Crystal, Symmetry, Case, Functional, Atomic volume [Å³ per atom], measured
Pt2SeS, "P-4m2, tetragonal", -, DFT-r2SCAN, 20.1, -
BiAsTe3, "P21/m, monoclinic", -, r2SCAN+rVV10, 32.9, -
La12Mn3Al4Se28, P1, -, DFT-r2SCAN, 26.5, -
Y5BeS4, "I4/m, tetragonal", -, DFT-r2SCAN, 21.5, -
Dy3In5O12, "Ia-3d, cubic", -, HSE06+D3, 13.3, -
monoclinic nickel diphosphide, -, -, r2SCAN+rVV10, 14.5, volume = 14.50 Å³/atom (diffraction)
alpha-PbO2-type zinc fluoride, -, -, r2SCAN+rVV10, 11.2, ZnF2 (P42/mnm): volume = 11.55 Å³/atom (diffraction)
MgAu2Zn, "Fm-3m, cubic", spin polarization neglected, DFT-r2SCAN, 16.4, -